Relaxed structures from a DFT study of Pt on Ba's site in BaTiO3 (P4mm)

They can include metastable forms and reference structures, such as a clean host or a free molecule. Learned potentials proposed many of the starting structures, and made any amorphous part.

A periodic cell (Ba11O36PtTi12, charge +2, atomic moments summing to 1.8 μB), relaxed in r2SCAN with forces of up to 0.24 eV/Å left:
60
Lattice="-3.972 -7.944 -4.1134 3.972 -7.944 4.1134 -7.944 3.972 4.1134" pbc="T T T"
Ti -5.87 -6.045 -2.22
O -1.969 -11.919 -1.985
O -3.961 -9.954 -2.006
O -5.978 -7.931 -2.004
O -7.937 -5.944 -1.986
O -3.954 -5.916 -2.014
O -1.96 -3.961 -2.002
Ba -3.977 -7.946 -0.081
Ba -0.036 -11.91 -0.004
Ba -7.932 -3.992 0.002
Ba -4.002 -4.005 -0.005
Ba -0.028 -3.985 -0.01
O -2.047 -13.847 0.101
O -2.002 -9.91 0.132
O -9.874 -6.022 0.102
O -5.959 -5.981 0.125
O -1.99 -5.977 0.098
O -5.96 -1.971 0.114
O -2.038 -2.035 0.058
O -5.988 -9.956 0.249
Ti -2.058 -6.001 1.917
Ti -10.025 -5.886 1.895
Ti -6.029 -5.94 1.943
Ti -9.975 -2.069 1.902
Ti -5.999 -2.018 1.935
Ti -1.984 -1.975 1.852
Ti 1.865 -10.066 2.004
Ti -1.998 -9.968 1.955
Ti 1.845 -5.822 2.02
O -1.973 -11.872 2.116
O -3.974 -9.933 2.142
O 0.006 -9.9 2.107
Ti -5.835 -9.797 2.056
O -1.984 -7.923 2.129
O -7.911 -5.959 2.122
O -3.96 -5.977 2.094
O 0.001 -5.977 2.121
O -9.882 -3.969 2.104
O -5.957 -3.971 2.083
O -1.955 -3.961 2.079
O -7.91 -1.986 2.115
O -3.951 -1.954 2.08
O -5.968 0.001 2.134
O -5.977 -7.94 2.156
O -6.034 -11.915 2.331
O -7.945 -10.021 2.327
O 2.081 -7.938 2.309
Ba -3.955 -3.95 3.833
Ba -0.002 -7.955 4.105
Ba -3.947 -7.906 4.118
Ba -7.952 -3.976 4.08
Ba -0.037 -3.946 4.099
Ba -3.952 -0.042 4.108
O -5.891 -9.874 4.222
O -5.915 -5.909 4.299
O -2.016 -5.913 4.337
O -5.923 -2.025 4.312
Ti -1.834 -6.079 6.154
O -3.971 -5.868 6.421
Pt -3.965 -3.977 6.849

A periodic cell (Ba11O36PtTi12, charge +4), relaxed in r2SCAN with forces of up to 0.19 eV/Å left:
60
Lattice="-3.972 -7.944 -4.1134 3.972 -7.944 4.1134 -7.944 3.972 4.1134" pbc="T T T"
O -2.03 -11.887 -2.003
Ti -2.134 -9.768 -2.046
O -7.973 -5.852 -1.964
O -2.092 -3.996 -1.968
O -1.999 -7.852 -1.898
Ti -6.149 -5.958 -1.891
O -3.976 -9.889 -1.79
O -6.041 -7.944 -1.777
Ba -3.967 -11.888 -0.006
Ba -0.04 -11.937 -0.027
Ba -0.003 -7.915 0.009
O -5.9 -5.922 0.044
Ba -0.001 -3.968 0.049
Ba -8.018 -3.93 0.016
O -1.947 -9.918 0.115
Ba -8.013 -7.928 0.063
Ba -3.987 -7.93 0.092
O -2.017 -5.925 0.094
Ba -3.956 -3.917 0.051
O -5.934 -1.985 0.116
O -1.735 -14.155 0.224
O -5.963 -9.971 0.186
O -10.319 -5.67 0.16
O -1.674 -1.711 0.153
O -0.413 -14.77 0.545
Ti -2.032 -5.866 1.947
Ti -9.694 -1.972 1.947
Ti -5.859 -2.039 1.947
Ti -6.109 -9.91 2.05
Ti -2.044 -9.854 1.982
Ti -6.041 -5.974 2.016
O -7.938 -5.912 2.021
O -1.819 -12.084 2.092
O -3.917 -10.027 2.11
O 0.07 -9.872 2.148
O -7.936 -9.748 2.067
O -1.977 -7.983 2.117
O -5.935 -7.874 2.115
O -3.927 -5.918 2.113
O -1.924 -3.964 2.087
O -5.957 -3.928 2.104
O -3.921 -1.985 2.054
O -7.901 -1.924 2.118
Ti -1.921 -1.838 2.102
O -5.909 0.063 2.139
O 0.099 -6.028 2.162
Ba -3.944 -7.932 4.044
Ba 0.061 -7.948 4.087
Ba -3.969 -3.954 4.066
O -5.858 -9.836 4.248
O -5.99 -5.944 4.194
O -5.942 -2 4.232
O -1.965 -5.91 4.269
Ti -6.067 -6.051 6.019
Ti -2.007 -6.044 6.057
Ti -5.958 -1.901 6.052
O -3.981 -6.049 6.245
O -5.628 -4 6.379
O -2.396 -3.941 6.45
Pt -4.075 -4.554 7.583

A periodic cell (Ba11O36PtTi12), relaxed in r2SCAN with forces of up to 0.37 eV/Å left:
60
Lattice="-3.972 -7.944 -4.1134 3.972 -7.944 4.1134 -7.944 3.972 4.1134" pbc="T T T"
Ti -5.896 -6.04 -2.194
O -1.99 -11.93 -1.974
O -3.962 -9.959 -1.976
O -5.965 -7.954 -1.976
O -1.935 -7.955 -1.975
O -7.937 -5.986 -1.977
O -3.958 -5.937 -1.982
O -1.972 -3.964 -1.994
Ba -0.02 -11.925 0.016
Ba -3.982 -7.964 -0.039
Ba -7.934 -3.999 0.013
Ba -3.993 -4.001 -0.027
O -2.04 -13.855 0.131
O -1.992 -9.925 0.141
O -9.87 -6.026 0.131
O -5.961 -5.995 0.134
O -1.97 -5.984 0.099
O -5.958 -1.973 0.11
O -2.018 -2.036 0.082
O -5.979 -9.965 0.232
Ti -2.01 -5.997 1.926
Ti -10.01 -5.906 1.919
Ti -9.974 -2.061 1.919
Ti -5.992 -2 1.943
Ti -1.95 -1.955 1.863
Ti -2.016 -9.966 1.975
Ti 1.933 -10.004 2.01
Ti -6.024 -5.998 1.965
Ti 1.917 -5.888 2.018
O -1.979 -11.897 2.131
Ti -5.931 -9.911 2.056
O -3.956 -9.912 2.137
O 0.029 -9.924 2.116
O -1.958 -7.931 2.129
O -7.914 -5.978 2.134
O -3.934 -5.988 2.081
O 0.024 -5.976 2.121
O -5.959 -3.97 2.084
O -1.945 -3.978 2.08
O -7.913 -1.987 2.12
O -3.951 -1.969 2.076
O -5.95 -0.006 2.133
O -5.943 -7.945 2.151
O -5.874 -11.922 2.291
O -7.935 -9.879 2.287
O 1.999 -7.947 2.271
Ba -3.957 -3.971 3.81
Ba 0.02 -7.951 4.106
Ba -3.956 -7.915 4.117
Ba -7.925 -3.987 4.104
Ba -0.03 -3.969 4.112
Ba -3.962 -0.052 4.112
Ba -7.95 -0.004 4.105
O -5.891 -9.885 4.239
O -5.916 -5.934 4.27
O -1.992 -5.932 4.308
O -5.92 -2.016 4.287
Ti -1.901 -6.026 6.145
O -3.954 -5.981 6.382
Pt -3.935 -3.963 6.654

A periodic cell (Ba11O36PtTi12, charge +1, atomic moments summing to 0.9 μB), relaxed in r2SCAN with forces of up to 0.26 eV/Å left:
60
Lattice="-3.972 -7.944 -4.1134 3.972 -7.944 4.1134 -7.944 3.972 4.1134" pbc="T T T"
Ti -5.891 -6.038 -2.21
O -1.988 -11.907 -1.987
O -3.964 -9.944 -1.993
O -5.982 -7.932 -1.995
O -1.935 -7.943 -1.993
O -7.958 -5.945 -1.989
O -3.96 -5.928 -2.003
O -1.98 -3.975 -2.007
Ba -3.977 -7.947 -0.062
Ba -0.029 -11.91 -0.005
Ba -7.954 -3.988 -0.014
Ba -4 -4.001 -0.02
Ba -0.024 -3.98 -0.011
O -2.052 -13.846 0.113
O -1.999 -9.912 0.134
O -9.874 -6.015 0.108
O -5.963 -5.976 0.12
O -1.981 -5.979 0.1
O -5.962 -1.974 0.103
O -2.036 -2.032 0.069
O -5.983 -9.941 0.22
Ti -2.032 -5.997 1.925
Ti -10.028 -5.885 1.898
Ti -6.029 -5.943 1.944
Ti -9.983 -2.067 1.9
Ti -6.001 -2.01 1.93
Ti -1.976 -1.966 1.858
Ti 1.924 -10.061 1.997
Ti -1.996 -9.966 1.961
Ti -5.893 -9.808 2.036
Ti 1.901 -5.826 2.011
O -1.979 -11.879 2.116
O -3.981 -9.932 2.132
O 0.023 -9.905 2.111
O -5.955 -7.931 2.14
O -1.977 -7.928 2.128
O -7.911 -5.961 2.117
O -3.948 -5.975 2.079
O 0.023 -5.983 2.122
O -5.959 -3.969 2.077
O -1.948 -3.964 2.077
O -7.909 -1.986 2.11
O -3.951 -1.964 2.07
O -5.952 -0.009 2.12
O -6.022 -11.915 2.268
O -7.941 -9.91 2.31
O 2.083 -7.94 2.259
Ba -3.956 -3.958 3.8
Ba 0.014 -7.952 4.096
Ba -3.955 -7.91 4.106
Ba -7.936 -3.98 4.093
Ba -0.04 -3.952 4.101
Ba -3.963 -0.034 4.095
O -5.892 -9.879 4.224
O -5.916 -5.926 4.279
O -2.007 -5.929 4.305
O -5.922 -2.01 4.291
Ti -1.893 -6.074 6.133
O -3.968 -5.978 6.405
Pt -3.957 -3.976 6.757

A periodic cell (Ba11O36PtTi12, charge +3, atomic moments summing to 2.7 μB), relaxed in r2SCAN with forces of up to 0.25 eV/Å left:
60
Lattice="-3.972 -7.944 -4.1134 3.972 -7.944 4.1134 -7.944 3.972 4.1134" pbc="T T T"
Ti -5.889 -6.001 -2.228
O -1.98 -11.91 -1.983
O -3.976 -9.955 -2.021
O -5.979 -7.951 -2.018
O -1.964 -7.954 -2.014
O -7.931 -5.963 -1.981
O -3.975 -5.95 -2.028
O -1.977 -3.969 -2.009
Ba -3.984 -7.949 -0.069
Ba -0.024 -11.908 -0.008
Ba -7.933 -3.987 0.001
Ba -4.002 -4.007 -0.038
O -2.032 -2.031 0.044
O -2.056 -13.838 0.102
O -2.008 -9.917 0.136
O -9.869 -6.023 0.106
O -5.961 -5.983 0.132
O -1.989 -5.984 0.094
O -5.965 -1.972 0.116
O -5.985 -9.953 0.259
Ti -1.948 -1.95 1.82
Ti -2.038 -6.021 1.906
Ti -9.984 -5.897 1.89
Ti -6.017 -5.94 1.941
Ti -9.975 -2.071 1.888
Ti -6.019 -2.011 1.927
Ti 1.865 -10.062 2
Ti -2 -9.967 1.952
Ti 1.849 -5.824 2.024
O -1.984 -11.895 2.11
O -3.969 -9.932 2.143
O -0.002 -9.904 2.101
Ti -5.839 -9.799 2.059
O -1.987 -7.921 2.119
O -7.917 -5.953 2.118
O -3.945 -5.953 2.094
O -0.013 -5.952 2.122
O -5.937 -3.959 2.09
O -1.965 -3.939 2.075
O -7.921 -1.994 2.109
O -3.93 -1.963 2.081
O -5.951 -0.013 2.137
O -5.962 -7.931 2.154
O -6.046 -11.92 2.339
O -7.946 -10.019 2.332
O 2.088 -7.936 2.315
Ba -3.952 -3.952 3.883
Ba -0.003 -7.952 4.094
Ba -3.957 -7.893 4.121
Ba -7.94 -3.982 4.085
Ba -0.05 -3.945 4.115
Ba -3.954 -0.05 4.122
Ba -7.96 -0.017 4.088
O -5.895 -9.877 4.22
O -5.914 -5.906 4.299
O -2.01 -5.916 4.343
O -5.923 -2.024 4.323
Ti -1.838 -6.081 6.154
O -3.969 -5.862 6.425
Pt -3.974 -3.972 6.916

A periodic cell (Ba11O36PtTi12, charge +6), relaxed in r2SCAN with forces of up to 0.57 eV/Å left:
60
Lattice="-3.972 -7.944 -4.1134 3.972 -7.944 4.1134 -7.944 3.972 4.1134" pbc="T T T"
O -4.227 -7.142 -3.51
O -2.021 -11.889 -2.007
Ti -2.152 -9.778 -2.008
O -7.991 -5.859 -1.963
O -2.085 -3.978 -1.983
O -2.003 -7.862 -1.897
O -3.986 -9.888 -1.812
O -5.992 -7.925 -1.82
Ti -6.173 -5.914 -1.779
Ba -3.984 -11.89 0.002
Ba -0.054 -11.863 -0.045
Ba -0.021 -7.906 0.024
O -5.913 -5.899 0.048
Ba -8.058 -3.907 0.036
Ba -3.955 -3.897 0.048
O -5.981 -9.951 0.141
O -1.988 -9.906 0.102
Ba -8.017 -7.899 0.062
Ba -3.994 -7.915 0.105
O -2.025 -5.917 0.06
O -10.331 -5.686 0.138
Ba -0.009 -3.96 0.055
O -5.94 -1.983 0.102
O -1.633 -1.704 0.08
O -1.338 -14.259 0.395
Ti -2.05 -5.86 1.949
Ti -5.852 -2.019 1.929
O -1.85 -12.077 2.048
Ti -6.107 -9.833 2.033
Ti -2.074 -9.835 1.99
O -7.927 -5.9 2.033
Ti -9.714 -1.978 2.031
O -3.912 -1.959 2.031
O -3.967 -10.015 2.126
O 0.055 -9.866 2.127
O -7.948 -9.763 2.071
O -1.991 -7.979 2.114
O -5.95 -7.895 2.115
Ti -6.058 -5.91 2.093
O -3.918 -5.917 2.106
O -1.93 -3.957 2.076
O -5.953 -3.932 2.104
O -7.931 -1.925 2.085
O -5.922 0.043 2.12
O 0.125 -6.025 2.163
Ti -1.933 -1.851 2.163
Ba -3.963 -7.934 4.05
Ba 0.077 -7.937 4.07
Ba -3.964 -3.948 4.061
O -5.993 -5.933 4.169
O -5.944 -1.984 4.176
O -6.025 -9.867 4.276
O -1.974 -5.918 4.258
Ti -6.094 -6.052 6.027
Ti -1.985 -6.079 6.043
Ti -5.957 -1.891 5.97
O -3.986 -6.041 6.226
O -5.621 -3.984 6.372
O -2.419 -3.955 6.476
Pt -4.038 -4.592 7.538

A periodic cell (Ba11O36PtTi12, charge +5, atomic moments summing to 0.9 μB), relaxed in r2SCAN with forces of up to 0.58 eV/Å left:
60
Lattice="-3.972 -7.944 -4.1134 3.972 -7.944 4.1134 -7.944 3.972 4.1134" pbc="T T T"
O -4.285 -7.083 -3.506
O -2.028 -11.899 -1.997
Ti -2.147 -9.759 -2.028
O -7.992 -5.849 -1.964
O -2.097 -3.981 -1.973
O -2.005 -7.857 -1.896
O -3.983 -9.879 -1.803
O -6.019 -7.923 -1.79
Ti -6.182 -5.92 -1.791
Ba -3.986 -11.879 -0.009
Ba -0.045 -11.874 -0.044
Ba -0.018 -7.902 0.015
O -5.914 -5.897 0.049
Ba -0.006 -3.968 0.05
Ba -8.056 -3.909 0.028
O -1.972 -9.906 0.105
Ba -8.015 -7.914 0.071
Ba -3.999 -7.918 0.107
O -2.025 -5.921 0.082
O -10.322 -5.685 0.143
Ba -3.955 -3.902 0.051
O -5.933 -1.982 0.104
O -1.66 -1.722 0.113
O -5.978 -9.953 0.171
O -1.451 -14.247 0.366
Ti -5.86 -2.024 1.933
Ti -6.112 -9.878 2.043
Ti -2.063 -9.844 1.983
O -7.933 -5.9 2.029
Ti -2.044 -5.863 1.95
Ti -9.71 -1.963 1.981
O -3.913 -1.966 2.037
O -1.839 -12.076 2.059
O -3.942 -10.018 2.118
O 0.063 -9.866 2.134
O -7.944 -9.759 2.083
O -1.984 -7.983 2.115
O -5.945 -7.874 2.115
Ti -6.052 -5.937 2.079
O -3.925 -5.912 2.11
O -1.925 -3.964 2.082
O -5.957 -3.924 2.103
O -7.916 -1.92 2.096
Ti -1.929 -1.832 2.112
O -5.91 0.05 2.125
O 0.122 -6.032 2.169
Ba -3.955 -7.934 4.043
Ba 0.07 -7.937 4.073
Ba -3.958 -3.946 4.056
O -5.993 -5.933 4.175
O -5.939 -1.989 4.193
O -5.949 -9.838 4.272
O -1.962 -5.923 4.251
Ti -6.084 -6.05 6.025
Ti -2 -6.063 6.037
Ti -5.954 -1.894 5.992
O -3.983 -6.062 6.218
O -5.62 -3.997 6.374
O -2.4 -3.962 6.434
Pt -4.044 -4.6 7.54

A periodic cell (Ba11O36PtTi12, charge +6), relaxed in r2SCAN with forces of up to 0.37 eV/Å left:
60
Lattice="-3.972 -7.944 -4.1134 3.972 -7.944 4.1134 -7.944 3.972 4.1134" pbc="T T T"
O -3.859 -9.571 -2.525
O -2.047 -11.825 -2.078
Ti -5.797 -6.109 -2.064
Ti -2.022 -6.002 -1.975
O -1.982 -4.047 -2.046
O -1.874 -7.964 -1.917
O -5.996 -7.926 -1.936
Ti -1.805 -9.891 -1.759
O -3.954 -5.992 -1.823
Ba -3.927 -11.963 0.025
O -1.995 -9.934 0.02
Ba -3.948 -7.949 0.025
Ba -7.995 -3.989 -0.027
Ba -3.951 -3.981 -0.014
O -5.951 -1.985 0.038
O -1.572 -14.108 0.107
O -5.874 -9.96 0.072
O -5.97 -5.956 0.099
O -1.919 -5.968 0.062
O -2.036 -2.034 0.051
O -11.316 -4.944 0.466
Ti -5.821 -9.847 1.884
Ti -5.891 -5.903 1.926
Ti -6.02 -1.989 1.922
Ti -2.124 -2.011 1.877
Ti -1.989 -6.031 1.971
O -7.926 -1.987 2.021
O -1.947 -11.881 2.059
O -4.002 -9.995 2.12
O -0.014 -9.866 2.096
O -5.929 -7.967 2.108
O -1.983 -7.891 2.083
O -7.952 -5.987 2.063
O 0.103 -6.011 2.141
O -3.94 -5.925 2.056
O -5.962 -3.979 2.077
O -1.838 -3.888 2.092
O -3.966 -2.002 2.069
O -5.915 -0.004 2.106
Ti -1.867 -10.015 2.159
O -7.917 -9.863 2.153
Pt -7.873 -11.292 3.468
Ba -4.003 -7.972 4.064
Ba 0.109 -7.937 4.077
O -1.978 -5.94 4.117
Ba -3.961 -3.96 4.052
Ba -7.955 -0.02 4.076
Ba -3.941 -0.008 4.072
O -6.316 -10.222 4.248
Ba -7.836 -7.922 4.187
Ba -7.836 -3.958 4.164
O -5.926 -1.987 4.241
O -5.915 -5.91 4.306
Ti -1.977 -6.047 5.902
Ti -6.014 -1.853 6.045
Ti -5.787 -6.038 6.149
O -3.924 -6.139 6.209
O -0.098 -5.895 6.201
O -2.306 -4.008 6.428
O -5.5 -3.953 6.459

A periodic cell (Ba11O36PtTi12, charge +4), relaxed in r2SCAN with forces of up to 0.18 eV/Å left:
60
Lattice="-3.972 -7.944 -4.1134 3.972 -7.944 4.1134 -7.944 3.972 4.1134" pbc="T T T"
O -3.863 -9.655 -2.323
O -2.009 -11.859 -2.064
Ti -5.794 -6.104 -2.088
O -1.991 -4.033 -2.061
Ti -2.012 -6.007 -2.049
O -6.003 -7.92 -1.925
Ti -1.874 -9.803 -1.794
O -1.828 -7.908 -1.798
O -3.946 -5.982 -1.827
Ba -3.923 -11.939 0.005
O -2.01 -9.941 0.016
Ba -3.954 -7.94 0.022
Ba -8.005 -3.986 -0.024
Ba -3.947 -3.976 -0.019
O -5.944 -1.978 0.034
O -1.58 -14.134 0.11
O -5.883 -9.963 0.108
O -5.969 -5.948 0.108
O -1.917 -5.918 0.108
O -2.033 -2.043 0.06
Ti -5.851 -9.837 1.924
Ti -5.916 -5.891 1.938
Ti -6.007 -1.979 1.928
Ti -2.081 -2.02 1.871
O -7.98 -5.967 2.019
Ti -1.991 -6.005 1.953
O -7.914 -1.958 2.013
O -4.055 -13.83 2.081
O -1.948 -11.884 2.056
O -4.017 -9.998 2.135
Ti -1.869 -10.003 2.134
O -7.923 -9.893 2.135
O -0.024 -9.868 2.083
O -5.938 -7.96 2.115
O -1.989 -7.897 2.078
O 0.111 -6.008 2.148
O -3.958 -5.918 2.069
O -5.969 -3.962 2.077
O -1.865 -3.902 2.117
O -3.957 -1.996 2.069
O -5.905 0.011 2.119
Pt -7.861 -11.345 3.472
Ba -3.983 -7.963 4.052
Ba 0.12 -7.941 4.072
O -1.961 -5.932 4.123
Ba -3.956 -3.948 4.051
Ba -7.952 0.046 4.083
Ba -3.936 -0.002 4.075
O -6.257 -10.202 4.244
Ba -7.871 -7.92 4.151
Ba -7.854 -3.944 4.171
O -5.936 -1.98 4.218
O -5.951 -5.909 4.255
O -7.281 2.743 4.605
Ti -1.977 -6.033 5.905
Ti -5.992 -1.851 6.035
O -3.936 -6.153 6.102
Ti -5.779 -6.013 6.108
O -2.301 -4.053 6.444
O -5.537 -3.997 6.424

A periodic cell (Ba11O36PtTi12, charge +5, atomic moments summing to 0.9 μB), relaxed in r2SCAN with forces of up to 0.55 eV/Å left:
60
Lattice="-3.972 -7.944 -4.1134 3.972 -7.944 4.1134 -7.944 3.972 4.1134" pbc="T T T"
O -3.837 -9.571 -2.471
O -2.044 -11.825 -2.077
Ti -5.79 -6.107 -2.077
O -1.983 -4.05 -2.05
Ti -2.014 -6.03 -2.025
O -1.841 -7.964 -1.856
O -5.997 -7.924 -1.932
O -3.947 -6.001 -1.831
Ti -1.801 -9.871 -1.745
Ba -3.933 -11.955 0.028
O -1.999 -9.953 0.035
Ba -3.943 -7.948 0.028
Ba -8.002 -3.996 -0.025
Ba -3.944 -3.988 -0.019
O -5.947 -1.987 0.037
O -1.593 -14.114 0.1
O -5.879 -9.954 0.099
O -5.965 -5.956 0.103
O -1.915 -5.95 0.082
O -2.031 -2.031 0.054
O -11.318 -4.992 0.465
Ti -5.835 -9.838 1.916
Ti -5.887 -5.9 1.933
Ti -6.017 -1.989 1.927
Ti -2.119 -2.013 1.873
Ti -1.987 -6.025 1.957
O -7.924 -1.981 2.013
O -1.945 -11.892 2.066
O -4.009 -9.999 2.135
O -7.928 -9.861 2.143
O -0.019 -9.874 2.095
O -5.924 -7.959 2.113
O -1.982 -7.892 2.083
O -7.949 -5.992 2.06
O 0.105 -6.001 2.141
O -3.942 -5.919 2.061
O -5.965 -3.971 2.078
O -1.834 -3.878 2.103
O -3.964 -2.002 2.069
O -5.916 0.001 2.11
Ti -1.863 -10.018 2.155
Pt -7.894 -11.307 3.448
Ba -3.99 -7.966 4.064
Ba 0.113 -7.936 4.072
O -1.975 -5.934 4.121
Ba -3.959 -3.956 4.051
Ba -7.959 -0.01 4.068
Ba -3.943 0.001 4.073
O -6.286 -10.205 4.233
Ba -7.842 -7.933 4.183
Ba -7.838 -3.956 4.176
O -5.937 -1.977 4.223
O -5.925 -5.917 4.285
Ti -1.982 -6.042 5.904
Ti -6.01 -1.849 6.03
Ti -5.786 -6.034 6.133
O -3.932 -6.138 6.182
O -0.1 -5.891 6.204
O -5.539 -3.958 6.418
O -2.317 -4.023 6.429

A periodic cell (Ba25O78PtTi26, charge +2, atomic moments summing to 1.8 μB), relaxed in r2SCAN:
130
Lattice="11.9159 3.972 0 0 11.9159 -4.1134 3.972 0 12.3402" pbc="T T T"
Ti 1.912 10.004 -2.22
Ti 9.9 10.002 -2.154
Ti 9.953 13.969 -2.225
Ti 5.915 9.916 -2.15
O 0.016 5.939 -2.001
O 1.989 7.915 -2.009
O 5.968 7.917 -1.997
O 3.997 9.918 -2.007
O 7.973 9.905 -2.003
O 2.013 11.911 -2.012
O 5.973 11.903 -2.007
O 9.945 11.891 -2.012
O 7.958 13.9 -2.009
O 11.92 13.866 -2.01
Ba 3.972 11.908 -0.063
Ba 3.999 3.994 0.022
Ba 7.929 3.968 0.02
Ba 3.962 7.945 -0.027
Ba 7.921 7.963 0.003
Ba 11.913 7.956 0.013
Ba 7.958 11.923 -0.04
Ba 11.903 11.909 -0.023
O 2.045 2.036 0.095
O 5.961 1.98 0.11
O 1.991 5.959 0.109
O 5.959 5.963 0.121
O 9.878 6.008 0.096
O 1.971 9.927 0.097
O 5.965 9.925 0.104
O 9.928 9.93 0.113
O 9.941 13.911 0.128
Ti 1.939 1.946 1.894
Ti 1.997 5.926 1.95
Ti 9.978 5.912 1.892
Ti 1.965 9.893 1.913
Ti 5.968 9.908 1.931
Ti 5.953 1.977 1.952
Ti 5.983 5.954 1.964
Ti 9.933 9.905 1.954
Ti 9.935 13.886 1.95
O 3.987 1.977 2.101
O 1.985 3.987 2.101
O 5.96 3.977 2.106
O 9.91 3.972 2.101
O 3.965 5.972 2.115
O 7.935 5.956 2.11
O 11.918 5.986 2.101
O 1.983 7.969 2.115
O 5.96 7.962 2.123
O 9.933 7.96 2.103
O 3.973 9.93 2.082
O 7.933 9.937 2.117
O 11.913 9.94 2.105
O 5.968 11.931 2.086
O 9.921 11.935 2.115
O 11.922 13.911 2.122
Ba 3.972 11.916 3.851
Ba 3.969 3.951 4.056
Ba 7.958 3.967 4.074
Ba 11.908 3.972 4.053
Ba 3.976 7.933 4.066
Ba 7.98 7.917 4.057
Ba 11.909 7.937 4.069
Ba 7.954 11.906 4.067
Ba 11.906 11.891 4.052
O 1.972 1.987 4.217
O 5.97 1.99 4.212
O 5.955 5.953 4.238
O 9.942 5.952 4.243
O 9.933 9.936 4.238
O 13.905 9.925 4.245
O 5.922 9.968 4.303
O 9.93 13.902 4.252
O 13.94 13.941 4.321
Ti 5.974 1.966 6.033
Ti 13.885 5.927 6.031
Ti 5.969 5.886 6.071
Ti 9.937 5.94 6.068
Ti 6.1 9.791 6.121
Ti 10.002 9.918 6.074
Ti 13.939 9.851 6.079
Ti 13.781 13.758 6.135
Ti 9.932 13.891 6.08
O 3.974 2.004 6.194
O 7.932 2.003 6.232
O 5.957 3.976 6.229
O 9.937 3.988 6.235
O 13.892 3.986 6.197
O 3.968 5.954 6.231
O 7.935 5.97 6.222
O 11.927 5.975 6.234
O 5.936 7.949 6.229
O 13.899 7.949 6.231
O 9.925 7.962 6.226
O 11.916 9.941 6.224
O 7.938 9.955 6.228
O 9.936 11.927 6.232
O 13.925 11.922 6.233
O 11.922 13.919 6.231
O 3.972 10.018 6.425
O 5.869 11.903 6.437
Pt 3.978 11.907 6.886
Ba 3.97 3.965 8.2
Ba 7.957 3.985 8.178
Ba 11.91 3.976 8.185
Ba 3.968 7.936 8.235
Ba 7.968 7.918 8.227
Ba 11.895 7.948 8.196
Ba 7.958 11.905 8.243
Ba 11.885 11.887 8.246
O 5.958 5.947 8.348
O 6.012 9.87 8.324
O 9.931 9.914 8.344
O 13.907 9.918 8.34
O 13.849 13.844 8.316
O 5.922 1.943 8.429
O 9.932 5.946 8.361
O 13.943 5.911 8.428
Ti 6.08 2.117 10.248
Ti 9.859 5.947 10.2
Ti 5.913 6.035 10.191
Ti 13.767 6.085 10.248
O 7.942 1.955 10.346
O 5.941 3.943 10.35
O 7.953 5.932 10.341
O 11.927 5.919 10.349
O 13.932 7.918 10.348
O 9.926 3.949 10.352
O 3.98 1.879 10.549
O 14.001 3.964 10.556
